Computed values

Sr3PbO4 [Fmm2] by r2SCAN → V/N 17.4 Å³/atom
CaMg4Pd [Cmcm] by r2SCAN → V/N 23.6 Å³/atom
TlReO4 [Pnma] by r2SCAN → V/N 18.5 Å³/atom; vs lab value: TlReO4 (P21/c): volume = 18.22 Å³/atom (diffraction)
LiTlS2 [I4/mcm] by r2SCAN → V/N 21.8 Å³/atom
Ca2PtCuP2 [P-6m2] by r²SCAN+rVV10 → V/N 19.0 Å³/atom
NaAlSiO4 [Pc], spin polarization neglected by r²SCAN+rVV10 → V/N 14.8 Å³/atom; vs lab value: NaAlSiO4 (P32): volume = 13.44 Å³/atom (300 K, diffraction)
CuGa4As3S2 [I-4m2] by HSE06 → V/N 21.3 Å³/atom
1T-PdSe2 by r²SCAN+rVV10 → V/N 19.9 Å³/atom; vs lab value: PdSe2 (Pbca): volume = 21.20 Å³/atom (diffraction)
MgMnBr5 [P1] by r²SCAN+rVV10 → V/N 27.6 Å³/atom
Rb2KScCl6 [Fm-3m] by r²SCAN+rVV10 → V/N 30.9 Å³/atom
NaAs4O6Br [P-31m] by r²SCAN+rVV10 → V/N 16.6 Å³/atom; vs lab value: NaAs4O6Br (Pnma): volume = 16.65 Å³/atom (diffraction)
vulcanite CuTe [Pmmn] by r2SCAN → V/N 24.1 Å³/atom; vs lab value: volume = 21.37 Å³/atom (diffraction)
In3AsSe3 [Pmm2] by r2SCAN → V/N 30.1 Å³/atom
LiPbSn2 [P4/mmm] by r2SCAN → V/N 25.7 Å³/atom
Ag2Te [P21/c] by HSE06 → V/N 25.6 Å³/atom; vs lab value: volume = 22.58 Å³/atom (295 K, diffraction)
Cs2LiPS4 [Cmc21] by r2SCAN → V/N 29.3 Å³/atom
Bi2SnTe2 [R-3m] by r2SCAN → V/N 33.5 Å³/atom
Pt2AgIn [I4/mmm] by r2SCAN → V/N 16.7 Å³/atom
BaCaLaH7 [P3m1] by r2SCAN → V/N 14.4 Å³/atom
Na6Te5 [Imm2] by r2SCAN → V/N 32.0 Å³/atom
ZrV2O6Br2 [P-3] by r2SCAN → V/N 26.6 Å³/atom
lithium niobate-type MgTiO3 by HSE06 → V/N 10.1 Å³/atom; vs lab value: MgTiO3 (R-3): volume = 10.25 Å³/atom (diffraction)
Zr3As2Se [Immm] by r2SCAN → V/N 20.6 Å³/atom
SrPtCd [Pnma] by r2SCAN → V/N 24.3 Å³/atom; vs lab value: volume = 24.41 Å³/atom (298 K, diffraction)